Computed values

Within HSEsol, As3 K1 Mg4 (space group R-3m) (fixed KMg4Sb3 cell) is found to have a computed Eg^dir of 0.813 eV. PbGe3Se2Te2 (space group Fmm2) (on the lattice of Sn3PbSe2Te2) was studied in HISS, where its computed Eg^dir equals 1.096 eV and its direction-averaged hole mass mh (harmonic mean) equals 0.254 m0. Within LAK, Al2 La1 O6 Sc1 (space group P-3m1) (+1.5% strain along [11-20], no Poisson relaxation) is found to have a computed Eg^dir of 4.426 eV. C9H5N (space group P-1) (P = 2 GPa) was studied in B3LYP, where its computed Eg^dir equals 4.215 eV. Within DFT (PBEsol), Ge3 Si5 Sn2 (space group Cm) (remark: doubtful: the gap is so narrow that the bands may be crossed or inverted) is found to have a computed Eg^dir of 0.295 eV. C16 Co3 Cr1 N1 O14 (space group P21/m) (P = 2 GPa) was studied in rVV10, where its computed Eg^dir equals 1.473 eV. wolframite-type gallium tantalate was studied in LDA (VWN), where its computed Eg^dir equals 3.575 eV. Within HSE06+D3(BJ), sulfur (space group C2/m) is found to have a computed Eg^dir of 1.782 eV. Ge7Si (space group Cm) (+0.75% uniaxial strain along [100]) was studied in r2SCAN meta-GGA, where its computed Eg^dir equals 0.538 eV. Within B3LYP, As1 Bi2 Ru6 Sb1 Ti4 (space group Cm) (-3% (001) biaxial strain) (remark: doubtful) is found to have a computed Eg^dir of 1.048 eV. Ga3 In5 Se4 Te4 (space group P3m1) (P = 4 GPa) was studied in PBEsol+D3(BJ) (remark: doubtful: the gap is so narrow that the bands may be crossed or inverted), where its computed Eg^dir equals 0.052 eV. pyrite-type silica was studied in AM05, where its computed Eg^dir equals 4.467 eV. When SiO2 (P42/mnm) is measured, the optical gap is 8.75 eV (single crystal, 290 K, optical absorption threshold). Ga2 S2 Se3 Zn2 (space group P-3m1) was studied in r²SCANh, where its computed Eg^dir equals 1.333 eV. delafossite AgAlO2 (space group R-3m) (+0.75% uniaxial strain along [11-20]) was studied in HSE06 hybrid DFT, where its computed Eg^dir equals 4.188 eV, its median optical excitation energy equals 6.889 eV, its E(ε) − E(0) equals 0.556 meV per atom and its uniaxial normal stress (compression negative) equals 2.052 GPa. Within HSE06 hybrid DFT, Hg1 Mg2 S1 Te4 Zn2 (space group P1) is found to have a computed Eg^dir of 1.940 eV. Within r2SCAN meta-GGA, Bi1 Li3 O4 (space group I-43m) (fixed Li3NbO4 cell) is found to have a computed Eg^dir of 2.055 eV. Within HSE06+D3(BJ), As4SeO7 (space group P-1) is found to have a computed Eg^dir of 3.315 eV. MgSiO3 post-perovskite (space group Cmcm) was studied in PBE0, where its computed Eg^dir equals 7.790 eV and its median optical excitation energy equals 16.36 eV. In experiments on MgSiO3 (enstatite, Pbca), the band gap is 8.8 eV (300 K, normal-incidence specular reflectance). Within HSE06 hybrid DFT, Mg3Sn4GeO8 (space group Pm) (at 3 GPa) is found to have a computed Eg^dir of 1.175 eV. Ge1 P8 Sn3 Sr8 (space group P1) (fixed Ba8Sn3GeP8 cell) was studied in r²SCANh, where its computed Eg^dir equals 1.206 eV. BaP2O4H4 (space group Ccce) was studied in DD-r²SCANH, where its computed Eg^dir equals 8.545 eV. Within HSE06+D3(BJ), Mo2 Se8 Zr1 (space group P-3m1) is found to have a computed Eg^dir of 0.700 eV. C30H36Br2N2O4 (space group P-1) was studied in HISS, where its computed Eg^dir equals 2.869 eV and its direction-averaged hole mass mh (harmonic mean) equals 2.528 m0. Within LAK, Ag1 Sc1 Se2 (space group R-3m) is found to have a computed Eg^dir of 2.115 eV. Within GW (G₀W₀@PBE), tetragonal platinum(II) sulfide is found to have a computed Eg^dir of 1.215 eV. As measured, PtS (P42/mmc) has a band gap of 0.64 eV (tetragonal, B17, polycrystal, thermal gap, p-type). Mg3 Pb3 Se5 Te1 (space group P3m1) was studied in r2SCAN meta-GGA, where its computed Eg^dir equals 1.421 eV. C4HN5 (space group P21/c) (+1% [100] uniaxial strain) was studied in GW (G₀W₀@PBEsol), where its computed Eg^dir equals 6.627 eV. Within r²SCANh, 4H-germanium (strained +1.5% in shear between [11-20] and [1-100]) is found to have a computed Eg^dir of 0.630 eV and a median optical excitation energy of 3.970 eV. Hg1 Mg1 S2 (space group Cm) (-2% (001) biaxial strain) was studied in HSE06 hybrid DFT, where its computed Eg^dir equals 2.080 eV, its E(ε) − E(0) equals 4.277 meV per atom and its average in-plane stress (σxx + σyy)/2 (tensile > 0) equals -1.415 GPa. Within DD-RSH-CAM, Be1 Cd1 Se2 (space group I-42d) is found to have a computed Eg^dir of 3.105 eV. Within GW (G₀W₀@HSE06), cesium lithium tungstate (space group I-4) is found to have a computed Eg^dir of 7.424 eV. As2 Bi1 Ca4 Mg2 Sb1 (space group Cm) was studied in GLLB-SC, where its computed Eg^dir equals 2.100 eV.